How well do first-principles methods describe NH4BC4N4 (I41/a)?

Volume. Calculations give 12.42 Å³/atom with r²SCAN+rVV10. In the lab it is 13.39 Å³/atom (293 K, diffraction).

Density. Calculations give 1.27 g/cm³ with r²SCAN+rVV10. Experiment gives 1.177 g/cm³ (tetragonal, calculated from X-ray cell).